Calculated properties

* trigonal lead tin zinc sulfide PbSnZnS3 (P3m1, no. 156): rev-vdW-DF2 formation enthalpy -0.57 eV/atom
* tetragonal VW2Ge3Si3 (I4mm, no. 107): DFT (PBEsol) formation enthalpy -0.27 eV/atom
* tetragonal gold aluminum telluride AuAlTe2 (I4/mcm, no. 140): PET-MAD-S 1.6 (machine-learned potential) formation enthalpy -0.04 eV/atom
* rhombohedral Si7C3 (R3m, no. 160): DFT (PBE) formation enthalpy 0.21 eV/atom
* rhombohedral lithium cadmium tin silicide Li2CdSnSi2 (R3m, no. 160): MACE-MPA-0 (machine-learned potential) formation enthalpy -0.07 eV/atom
* Ga3PAs2 (Imm2): revPBE (remark: doubtful: it includes the strain energy of another functional's geometry) formation enthalpy -0.35 eV/atom
* hexagonal titanium nitride (P63/mmc, no. 194): DFT (PBE) formation enthalpy -1.57 eV/atom [measured: TiN (NaCl type, Fm-3m): formation enthalpy -336 kJ/mol (298 K)]
* orthorhombic zinc tin hydride ZnSnH6 (Imma, no. 74): PET-OMat-S (machine-learned potential) formation enthalpy 0.31 eV/atom
* rhombohedral ZnSiS3 (R3c, no. 161): DFT (PBE) formation enthalpy -0.38 eV/atom
* tetragonal Nb-Cu-Co compound NbCuCo2 (P4/mmm, no. 123): WC (remark: doubtful: it includes the strain energy of another functional's geometry) formation enthalpy -0.09 eV/atom
* monoclinic indium gallium aluminum nitride In2GaAl3N6 (Cm, no. 8): PBE+D3 (remark: doubtful: it includes the strain energy of another functional's geometry) formation enthalpy -0.78 eV/atom
* hexagonal zirconium nitride (P63/mmc, no. 194), initially NiAs-type: DFT (PBEsol) formation enthalpy -1.60 eV/atom [measured: ZrN (Fm-3m): formation enthalpy -372 kJ/mol (298 K)]
* tetragonal W2MoC3Si3 (I4mm, no. 107): DFT (PBEsol) formation enthalpy 0.29 eV/atom
* InGaPAs (P3m1): PET-MAD-S 1.6 (machine-learned potential) formation enthalpy -0.36 eV/atom
* KLiNb2Se6 (R32): TPSS (remark: doubtful: it includes the strain energy of another functional's geometry) formation enthalpy -0.73 eV/atom
* hexagonal CaIn2AsP (P63mc, no. 186): LAK (remark: doubtful: it includes the strain energy of another functional's geometry) formation enthalpy -0.76 eV/atom
* LaCeAl2Sn2 (P-6m2): PET-OMat-S (machine-learned potential) formation enthalpy -0.52 eV/atom
* orthorhombic hafnium niobium silicide HfNbSi (Pnma, no. 62): MACE-MPA-0 (machine-learned potential) formation enthalpy -0.72 eV/atom
* monoclinic copper(I) telluride (C2/c, no. 15): PET-OMAD-S (machine-learned potential) formation enthalpy 0.23 eV/atom [measured: Cu2Te (phase not stated): formation enthalpy -10 kcal/mol (298 K)]
* orthorhombic bismuth lead niobium oxide BiPb2NbO6 (Amm2, no. 38): r2SCAN meta-GGA (remark: doubtful: it includes the strain energy of another functional's geometry) formation enthalpy -1.79 eV/atom
* AgCu5Sn2 (Pm): MACE-MPA-0 (machine-learned potential) formation enthalpy 0.04 eV/atom
* cubic ordered LuAs0.75P0.25 (Pm-3m, no. 221): PET-MAD-S 1.6 (machine-learned potential) formation enthalpy -1.75 eV/atom
* monoclinic Co-Ni-Al compound Co2NiAl4 (Cm, no. 8): DFT-LDA (remark: doubtful: it includes the strain energy of another functional's geometry) formation enthalpy -0.48 eV/atom
* LaBiAl2O6 (P4/nbm): WC (remark: doubtful: it includes the strain energy of another functional's geometry) formation enthalpy -2.76 eV/atom